First-principles data

Calculations on YLuO$_3$ (P3m1, #156) with SevenNet-l3i5 (machine-learned potential) yield a formation energy of -3.54 eV per atom.

Calculations on Ti$_2$CSi (Pmm2, #25) (+0.8% biaxial strain in the (001) plane) with PBEsol yield an atomic volume of 13.4 Å³ per atom.

With PBE, we obtain for PbSi4CGe4 (Imm2) (+3% biaxial strain in the (001) plane) a density of electronic states g(E) within roughly 0.2 eV on either side of the Fermi level of 0.104 states/eV per atom, an E$_{strain}$ of 14.68 meV atom⁻¹ and a ⟨σ$_∥$⟩ (tension positive) of 3.627 GPa.

With rev-vdW-DF2, we obtain for Sn$_2$Ti$_2$SSe$_7$ (P3m1, #156) (+0.8% uniaxial strain along [11-20]) an atomic volume of 23.9 Å³ per atom.

Calculations on Li$_6$MnO$_4$ (P6$_3$mc, #186) with r2SCAN yield a net magnetization of 0.45 μB/atom.

Experiment gives unstrained CaMgSi (Pnma) a band gap of 0.26 eV (photoemission). With HSE06, we obtain for CaMgSi (Pnma, #62) (-2.25% biaxial strain in the (001) plane) (remark: doubtful: the step to a band edge, which was taken from another method's bands, may not hold here) a calculated direct band gap of 0.400 eV.

Calculations on Ag$_2$H$_2$OS (Pm, #6) (on the lattice of Na2H2OS) with PBE (remark: doubtful) yield a density of electronic states g(E) within roughly 0.2 eV on either side of the Fermi level of 0.043 states/eV per atom.

Calculations on PtNi$_3$GeSi$_3$ (Pm, #6) with PBEsol yield a calculated density of 8.475 g/cc, an average nearest-neighbor distance ⟨d$_{NN}$⟩ of 2.317 Å, a unit-cell parameter a of 5.273 Å, a cell length b of 3.419 Å, a cell parameter along the c axis of 5.739 Å and a lattice parameter β (conventional cell) of 90.36 °.

Calculations on MgCo$_3$O$_4$ (P3m1, #156) with rigid-ion Morse (force field) yield a lowest ω$_{opt}$(Γ) (< 0 if imaginary) of 80.24 cm^-1.

Calculations on LuGaO3 (I4/mcm) with SevenNet-0 (machine-learned potential) yield an atomic volume of 10.9 Å³ per atom.

Calculations on Li$_3$Ag$_2$MnF$_8$ (Cm, #8) with PBE+U yield a net magnetization of 0.29 μB/atom.

With PET-OMat-S (machine-learned potential), we obtain for Ge$_2$Y$_2$Te$_5$ (P-3m1, #164) a formation energy of -0.77 eV per atom.